First-principles data

Crystal  Symmetry  System  observed  Theory  Remark  Result
Pb$_{2}$HgSTe$_{2}$  No. 164  -  -  PET-OMat-S (machine-learned potential)  -  lowest optical phonon at the zone centre (negative if imaginary) 23.87 cm⁻¹
SnMo$_{3}$S$_{2}$Se$_{6}$  No. 156  -  -  HSE06+D3(BJ)  -  volume 19 Å³/atom
Pb$_{4}$HgS$_{2}$Se$_{3}$  No. 160  -  -  DFT-r2SCAN  without LO-TO splitting  highest zone-center phonon 232 cm-1
BaAuAs  P-6m2  -  -  PET-OMat-S (machine-learned potential)  -  bulk modulus 53 GPa
BiNbO$_{4}$  No. 15  -1% biaxial strain in the (001) plane  unstrained BiNbO4 (P-1): volume 13.55 Å³/atom (diffraction)  DFT-r2SCAN  -  volume 13 Å³/atom
B6N2P2SbAs  P1  -  -  DFT-PBEsol  -  lowest optical phonon at the zone centre (negative if imaginary) 155.1 cm⁻¹
RuSeF  P3m1  on the lattice of RuSF  -  rVV10  -  density of states within about 0.2 eV of the Fermi level 0.838 states/eV per atom; mean Fermi velocity 1.245 10⁵ m/s; spin polarisation near the Fermi level -97.00 %; largest spin moment on one atom 0.858 μB
TiGa  P4/mmm  -  -  DFT-HSE06  -  theoretical band gap 0.0 eV
RaS$_{2}$  No. 15  -  -  DFT-PBEsol  doubtful  hole mass (harmonic mean over directions) 1.537 m_e
SiSbSe$_{3}$  No. 148  -  -  DFT-r2SCAN  doubtful: it includes the strain energy of another functional's geometry  formation energy -0.4 eV/atom
Pb3GeS3Se  R3m  on the lattice of Pb3SnS3Se  -  optB88-vdW  -  theoretical band gap 0.6 eV
FeCo$_{3}$Cu$_{2}$  No. 10  -  -  PET-OMat-S (machine-learned potential)  -  lowest optical phonon at the zone centre (negative if imaginary) 84.30 cm⁻¹